At the r2SCAN level, the Ni-Rh-Pt compound Ni3RhPt2 (space group Cmmm) shows a magnetic moment of 0.72 μB/atom. According to r2SCAN, quaternary Heusler SnNiCoMn has a magnetic moment of 1.49 μB/atom. Measurements on SnNiCoMn (F-43m) find a saturation moment per atom of 1.2 μB (5 K, magnetisation isotherm to 50 kOe). According to r2SCAN, Li2Au3 (space group P4132) has a magnetic moment of 0.00 μB/atom. At the r2SCAN level, nickel rhodium silicide (Ni2RhSi6) (space group Immm) shows a magnetic moment of 0.00 μB/atom. According to HSE06+D3, yttrium gallium aluminum sulfide (Y2GaAlS6) (space group R3m) has a magnetic moment of 0.00 μB/atom. According to HSE06, magnesium gallium nitride (Mg3Ga3N5) (space group R3m) has a magnetic moment of 0.00 μB/atom. According to r2SCAN, Sc3SiB6 (space group Pmma) has a magnetic moment of 0.00 μB/atom. At the r2SCAN level, Sc3B4Cl (space group P-6m2) shows a magnetic moment of 0.00 μB/atom. At the r2SCAN level, Mg2CdO3 (space group P-3m1) shows a magnetic moment of 0.00 μB/atom. According to r2SCAN, lutetium hafnium tantalum nitride (LuHfTaN4) (space group P21) has a magnetic moment of 0.00 μB/atom. At the r2SCAN level, LaThIrPt5Ga (space group Cm) shows a magnetic moment of 0.00 μB/atom. According to r2SCAN, Mg2B3C3 (space group P63/mcm) has a magnetic moment of 0.00 μB/atom. According to r2SCAN, ZrNbO4 (space group C2/m) has a magnetic moment of 0.00 μB/atom. According to r2SCAN, the Ir-Cu compound Ir2Cu3 (space group P-3m1) has a magnetic moment of 0.00 μB/atom. At the r2SCAN level, Hf2Pd7Pt6 (space group P63/mcm) shows a magnetic moment of 0.00 μB/atom. According to r2SCAN+rVV10, VCuKRbTe4 (space group P2/c) has a magnetic moment of 0.00 μB/atom. According to r2SCAN+D4, BiO2H2F (space group Pmmn) has a magnetic moment of 0.00 μB/atom. According to r2SCAN, AgAs2O6 (space group C2/m) has a magnetic moment of 0.00 μB/atom. According to r2SCAN, Ru2Ba5O9I2 (space group P63/mmc) has a magnetic moment of 0.00 μB/atom. At the r2SCAN level, triple perovskite barium cobalt tantalate (remark: the magnetic order is undecided) shows a magnetic moment of 0.00 μB/atom. In the lab, it shows a saturation moment per atom of 0.1033 μB (hexagonal (trigonal) triple perovskite, powder, 2.1 K, magnetisation isotherm). At the r2SCAN level, dysprosium iodate (Dy(IO3)3) (space group P21/c) (remark: 4f moments left out) shows a magnetic moment of 0.00 μB/atom. At the r2SCAN0 level, barium magnesium zirconium oxide (Ba24MgZr5O36) (space group P-1) (remark: the magnetic order is undecided) shows a magnetic moment of 0.03 μB/atom. According to r2SCAN, La2O3 (space group P21/m) has a magnetic moment of 0.00 μB/atom. According to HSE06, zinc-blende beryllium selenide has a magnetic moment of 0.00 μB/atom.